Computed values

| compound | symmetry | method | formation energy from the elements [eV atom⁻¹] | observed |
|---|---|---|---|---|
| cubic boron phosphide | - | revPBE | -0.4 | formation enthalpy = -115.5 kJ/mol (298 K, fluorine combustion calorimetry) |
| cubic neodymium zirconate | Fd-3m, No. 227 | rVV10 | -3.7 | formation enthalpy = -967.24 kcal/mol (298 K) |
| cubic GdPd3 | Pm-3m, No. 221 | rev-vdW-DF2 | -0.9 | formation enthalpy = -319 kJ/mol (powder, direct synthesis calorimetry) |
| tetragonal Cs2Ag2TiS4 | P42/mcm, No. 132 | BLYP | -1.1 | - |
| zinc-blende BeSe | F-43m | r2SCAN meta-GGA | -0.9 | - |
| cubic perovskite potassium nickel trifluoride | - | vdW-DF3-opt2 | -2.3 | - |
| tolbachite (copper(II) chloride) | - | DFT (PBEsol) | -0.6 | formation enthalpy = -220.1 kJ/mol (298 K) |
| monoclinic Ba2V2Te2O11 | P21/m, No. 11 | DFT (PBEsol) | -2.2 | - |
| tetragonal strontium carbide | - | optB88-vdW | -0.2 | formation enthalpy = -75 kJ/mol (tetragonal, 298.15 K) |
| pyrochlore lanthanum hafnate | Fd-3m, No. 227 | revTPSS | -3.6 | - |
| C15 LaRh2 | - | rev-vdW-DF2 | -0.7 | - |
| Cu12Sb4S13 tetrahedrite | - | optB88-vdW | -0.3 | formation enthalpy = -929.8 kJ/mol (powder, 298 K, EMF with a Cu+ solid electrolyte) |
| orthorhombic Ba2BiFeS5 | Pnma, No. 62 | HSE06, corrected for spin-orbit coupling | -1.4 | - |
| tetragonal HfAu2 | I4/mmm, No. 139 | r2SCAN0 | -0.6 | - |
| monoclinic sodium triborate | P21/c, No. 14 | r2SCANh | -2.6 | formation enthalpy = -2299.1 kJ/mol (monoclinic, 298 K) |
| cubic calcium titanate | - | PET-OMATPES (a learned potential that was trained on r2SCAN), at its own relaxed structure and not DFT's | -3.4 | CaTiO3 (monoclinic): formation enthalpy = -1662 kJ/mol |